DFT results

- Mn2CoFe3 [P-3m1]: rSCAN net magnetic moment μ 2.76 μB/atom
- Mn2CoAl2B2 [Cmmm], (100) surface, 4.3 Å film: HSE12s (remark: doubtful: it includes the strain energy of another functional's geometry) surface energy 0.67 J/m2
- VPt2Pd6 [Fmmm]: PET-OMat-S (machine-learned potential) Voigt–Reuss–Hill shear modulus 66.30 GPa, Hill Young's modulus E_H 178.1 GPa, VRH Poisson's ratio 0.343, longitudinal wave velocity of the polycrystalline aggregate 4.571 km s⁻¹, transverse sound velocity v_t of the polycrystalline aggregate 2.236 km s⁻¹, θ_D from the mean sound velocity 303.1 K
- Ti6Ni7 [R-3m]: PET-OMat-S (machine-learned potential) softest optical mode frequency at q = 0 (negative if unstable) 88.85 cm^-1
- Mg2ZnSSe2 [Cmc2_1], (100) slab, 12.3 Å slab: rev-vdW-DF2 electron affinity 3.79 eV
- YLuSc2Ta4O16 [C2]: PBEsol harmonic mean of the directional hole effective masses 2.072 m₀, E_mix (ref. LuScTa2O8 and YScTa2O8, both C2) 0.094 meV atom⁻¹
- TiW2 [Fd-3m], neutral W monovacancy, simulation box of 24 atoms: r²SCAN mean radial shift ⟨Δr⟩ of the defect's first neighbours (negative if inward) -0.164 Å, largest atomic shift in the host crystal 0.182 Å
- ScPt2Ag [I4/mmm], neutral Sc vacancy, 32-atom cell, from the pure elements: PET-MAD-S 1.6 (machine-learned potential) energy of formation 4.59 eV
- Sr3Cu4Al2 [C2/m], (110) slab, 12.0 Å slab: optB88-vdW (remark: doubtful: it includes the strain energy of another functional's geometry) surface energy 1.12 J/m2
- K2CdSnS4 [I-4]: PBEsol formation enthalpy -0.87 eV atom⁻¹
- CoCu2Al4 [R-3m]: r²SCAN+rVV10 density of states within about 0.4 eV of the Fermi energy 0.391 states/eV per atom, spin polarisation in the vicinity of the Fermi level -25.22 %, maximum local spin moment 1.105 μ_B
- NbV6Mo2 [C2/m]: HSE06 density of states within about 0.2 eV of the Fermi energy 0.957 states/eV per atom
- cadmium(II) telluride [Pbca]: Stillinger-Weber (force field) cell volume per atom 37.4 A^3/atom; vs experimental value: CdTe (F-43m): volume 34.01 Å³/atom (diffraction)
- PdNiAu2Sn6 [P2_1/c], (010) slab, 9.6 Å slab: r²SCAN work function Φ 4.26 eV
- Sc2Pt9Ni [P4/mmm], substitutional Co on the Pt site (site 1 of 4), substituted fraction x = 1/18: PBEsol (remark: doubtful) net magnetic moment of the simulation cell (spin only) 4.545 μ_B
- Ag2SnTe3 [Cmc2_1], (110) slab, 20.2 Å slab: LDA (remark: doubtful: it includes the strain energy of another functional's geometry) surface energy 0.35 J/m2
- CoAl2F9 [P-3m1]: r²SCAN a-axis lattice constant 5.180 Å, lattice constant c 6.371 Å
- Sr4In2Ga [R-3m], (10-11) slab, 4.8 Å slab: PBEsol calculated band-gap energy 0.00 eV
- RuCoGaSi [F-43m], neutral Ga-on-Co antisite, 32-atom cell, from the pure elements: PBEsol energy of formation 2.99 eV
- Co4NiSi10 [I4/mmm]: PBEsol bulk elastic modulus 191 GPa
- infinite-layer CaCuO2, substitutional Rh on the Cu site, substituted fraction x = 1/8: r²SCAN a-axis lattice constant 3.852 Å, lattice constant c 3.170 Å, mean distance between the dopant and its 4 nearest neighbours 1.973 Å, relative change in volume per atom 1.178 %
- rubidium pentafluoroantimonate(III) [Cmcm], substitutional Ge on the Sb site, substituted fraction x = 1/4: HSE06 calculated widest DOS gap near the Fermi level E_F 2.507 eV, calculated HOMO-LUMO energy gap ΔE_HL 2.507 eV, net magnetic moment of the simulation cell (spin only) 1 μ_B, maximum local spin moment 0.185 μ_B
- Ru2TaNbC3 [P-1]: PET-OMat-S (machine-learned potential) formation enthalpy -0.09 eV atom⁻¹
- TaRuRhGa [I-4m2]: TM density of states within about 0.2 eV of the Fermi energy 0.287 states/eV per atom, average v_F 6.130 10⁵ m/s
- In2SiS3 [P-1], 2D sheet, 3-layer: LDA (remark: doubtful: the k-points may have missed a band edge, or a crossing of bands) m_e* 0.65 m₀
- SnSi8C [R3m]: PET-MAD-S 1.6 (machine-learned potential) θ_D from the mean sound velocity 489.8 K
- Pt3AuSb8 [R-3], Sn substituting for Sb (next to 1 Au, 2 Pt and 1 Sb), 1 in 16: HSE06 (remark: doubtful: it includes the strain energy of another functional's geometry) energy of substitution -0.10 eV
- Y2CN2O2 [P63/mmc], neutral C vacancy, 42-atom cell, from the pure elements: MACE-MPA-0 (machine-learned potential) energy of formation 3.02 eV
- AgBi2O3F [P2_1/m], (010) slab, 8.9 Å slab: HSE06 calculated minimum direct band gap 3.152 eV
- TiBi2 [Fddd]: r²SCAN+D3(BJ)-ATM calculated band-gap energy 0.00 eV
- Ba2PbZr3O9 [C2]: r²SCAN (remark: doubtful) harmonic mean of the directional hole effective masses 1.459 m₀
- KNaWO2F4 [P4/nmm]: DD-RSH-CAM calculated widest DOS gap near the Fermi level E_F 7.485 eV, calculated HOMO-LUMO energy gap ΔE_HL 7.485 eV